* ZrGaAl2 in Fmmm: MACE-MPA-0 (machine-learned potential) Γ-point frequency of the computational cell's topmost phonon branch 292.4 cm-1
* stannite Ag2CdSnSe4, biaxially strained by +1.5% in the (110) plane: DFT-r2SCAN average volume per atom 28.4 Å³/atom
* Cd3Zn2Te5 in I-4m2: PET-OMat-S (machine-learned potential) ΔHf -0.46 eV per atom
* TiAl3-type VPt3, ε_[110] = +1.5%, uniaxial: WC density of states within about 0.2 eV of the Fermi energy 0.952 states/eV per atom, mean carrier speed at the Fermi energy 2.977 10⁵ m/s, spin polarization P close to the Fermi level 30.00 %, largest atomic spin magnetic moment 0.564 μ_B [experiment: unstrained VPt3 (phase not stated): ordered moment 1 μB (for V, 1.7 K, atomically ordered)]
* LuSbO4 in P2_1/c: DFT-r2SCAN εs 15.1
* C in Fd-3m: LCBOP (force field) average volume per atom 5.7 Å³/atom [experiment: volume 5.67 Å³/atom (303 K, diffraction)]
* ordered ZnS0.2Te0.8 in Imm2: DFT-HSE06 computed lowest direct bandgap 1.958 eV, hole conductivity effective mass (directional harmonic mean) 0.373 mₑ
* W5Mo in P4/mmm, fixed Nb5Mo cell: DFT-PBEsol (remark: without LO-TO splitting) highest Γ-point phonon frequency 203 cm-1
* ZrHfMo in P3m1: DFT-r2SCAN ρ0λ along c 5.748 10⁻¹⁶ Ω m²
* VPd2 in Immm, -0.8% uniaxial strain along [001]: AM05 computed bandgap energy 0.00 eV
* Mg3N2 in R-3c, ε_[0001] = +0.5%, uniaxial: DFT-r2SCAN average volume per atom 11.9 Å³/atom
* PtPdZn in I4mm: DFT-HSE06 computed bandgap energy 0.00 eV
* Co6Zn3SiGe2 in Cmmm: DFT-PBEsol (remark: doubtful: it relaxed to a cell whose proportions differ from the given one's by over 8%) longitudinal wave velocity of the polycrystalline aggregate 5.761 km/s, aggregate shear-wave velocity VS 2.853 km/s, Debye temperature from elastic constants 426.1 K
* VTa2B2 in P4/mbm: DFT-PBEsol density of states within about 0.2 eV of the Fermi energy 0.319 states/eV per atom, G_VRH 209.5 GPa, aggregate Young's modulus Y (VRH) 503.2 GPa, C11 553.3 GPa, C12 131.0 GPa, C13 160.7 GPa
* Ga4BAs5 in I-4m2, +2% uniaxial strain along [100], other dimensions held: r2SCAN+D4 computed lowest direct bandgap 0.652 eV
* ordered GaP0.6Sb0.4 in R3m, ε_[11-20] = +1.6%, uniaxial: N12 lowest zone-centre optic mode frequency (negative when imaginary) 39.04 cm-1